crystal	space group	theory	theoretical E_gap [eV]	experimental value
PtTe	#166	vdW-DF-cx	0.00	band gap 0 eV (a metal, no gap)
ZnBe2S3	#43	DD-r2SCANH with spin-orbit coupling	4.70	-
TaV2C	#63	r²SCAN	0.00	-
Zn3Te2Se	#44	HSE06	2.06	-
Ba3Mo2O7	I4/mmm	HSEsol	1.21	-
Y2CTe	#194	HSE06	0.00	-
Sb3O4Cl	#13	r2SCAN+rVV10	3.08	-
InSbTe3	#10	HSE06	0.00	-
BaLaCuTe3	#63	DD-RSH-CAM with spin-orbit coupling	1.31	-
Ca4CdS5	#160	DD-r2SCANH with spin-orbit coupling	4.01	-
TlPt2S3	#164	HSE06	1.58	-
Yb2MgS4 thiospinel	-	r²SCAN	0.11	band gap 2.5 eV (cubic)
full-Heusler Fe2TiSi	-	DD-r2SCANH	1.14	Fe2TiSi (full Heusler L2_1, Fm-3m): band gap 0.4 eV (film, 300 K, optical absorption)
cubic perovskite KOsO3	-	r²SCAN	0.46	-
Ca5Zr3F22	P21212	HSE06	7.78	-
Mg2GeS4	Pnma	r2SCAN+rVV10	2.74	-